Computed values

crystal & space group & system & theory & remark & calculated band gap [eV] & lab value \\
\hline
GeTiO3 & Amm2, No. 38 & at a pressure of 16 GPa & DFT-PBEsol & - & 1.72 & - \\
FeNi & Fd-3m, No. 227 & - & DFT-PBEsol & - & 0.00 & - \\
TlZr3 & Pm-3n, No. 223 & - & DFT (LDA) & - & 0.00 & band gap = 0 eV (A15, a metal, no gap) \\
strontium zirconate (SrZrO3) & Imma, No. 74 & (001)-plane biaxial strain: -0.8% & HSE06@PBE & - & 5.44 & - \\
K10N3Cl & P-6m2, No. 187 & - & DFT-PBEsol & - & 0.00 & - \\
2H delafossite copper gallium oxide & - & - & GW (G0W0@PBEsol) & - & 2.15 & CuGaO2 (delafossite): optical gap = 3.6 eV (direct absorption edge) \\
ZrHfN2 & P3m1, No. 156 & - & MS2 & - & 0.00 & - \\
cubic calcium stannate & - & - & DFT-PBE & doubtful & 1.35 & CaSnO3 (orthorhombic perovskite): band gap = 4.4 eV \\
ZrMoN2 & P4/mmm & - & MS2 & - & 0.00 & - \\
cubic tungsten trioxide & - & - & DFT-PBEsol & - & 0.58 & WO3 (monoclinic, P21/c): band gap = 2.8 eV \\
Au4N3Br2Cl & C2, No. 5 & uniaxial strain ε = -3% along [100] & DFT-r2SCAN & doubtful: the gap is so narrow that the bands may be crossed or inverted & 0.07 & - \\
Pt2TiZn & Fm-3m, No. 225 & - & DFT-r2SCAN & - & 0.00 & - \\
AlAg & Cmmm, No. 65 & at a pressure of 2.5 GPa & DFT (LDA) & - & 0.00 & - \\
Zr3HfO8 & P-42m, No. 111 & (110)-plane biaxial strain: -3% & GW (G0W0@PBEsol) & - & 5.58 & - \\
Sn3GeO8 & P2 & - & HSE06@PBE & - & 3.03 & - \\
ScB4Al3N8 & Pm & - & HSEsol & - & 3.62 & - \\
manganese gallium nitride (Mn3GaN) & Pm-3m, No. 221 & spin polarization neglected & DFT-r2SCAN & - & 0.00 & - \\
Mo2SSe3 & P-3m1, No. 164 & - & GFN1-xTB (tight binding) & doubtful: it relaxed to a cell whose proportions differ from the given one's by over 8% & 0.83 & - \\
TiZrSiGe & Pmmm, No. 47 & uniaxial strain ε = +1% along [001] & DFT-PBEsol & - & 0.00 & - \\
Ge4SSe3 & Pm, No. 6 & - & DFT (LDA) & - & 0.86 & GeS0.25Se0.75 (alloy, Pnma): band gap = 1.27 eV (nanostructure, diffuse reflectance) \\
BiInCu3Pd & P-6m2, No. 187 & - & SCAN & - & 0.00 & - \\
hafnium disulfide (HfS2) & - & 2D sheet, +3% equibiaxial in-plane strain & HSE06@PBE & - & 2.64 & - \\
In4SbAs3 & P-43m & - & HSEsol & - & 0.00 & - \\
H2ZnSO5 & P-1, No. 2 & - & HSE06@PBE & - & 6.55 & - \\
EuNi2As2 & I4/mmm & +1.6% biaxial strain in the (001) plane, other dimensions held & DFT-PBE & - & 0.00 & - \\
YTiSO6 & P312 & - & DFT-PBE & - & 0.00 & - \\
Al3Sc2Y2N7 & R-3m, No. 166 & - & DFT-PBEsol & - & 0.29 & - \\
InAlSc2N4 & Imma, No. 74 & Imma-ordered, unlike-pair fraction 46% & DFT-PBEsol & - & 1.32 & - \\
MoTa4C5 & R-3m, No. 166 & (10-10)-plane biaxial strain: -1.5% & DFT-PBEsol & - & 0.00 & - \\
In2AlN3 & P-3m1, No. 164 & same cell size and shape as AlSc2N3 & DFT-HSE06 & - & 2.84 & - \\
Mo2HfWS8 & P-6m2, No. 187 & - & DFT (LDA) & - & 0.00 & - \\
hafnium germanate (HfGeO4) & Cmmm, No. 65 & (001)-plane biaxial strain: +1.5% & DFT-PBE & - & 1.77 & - \\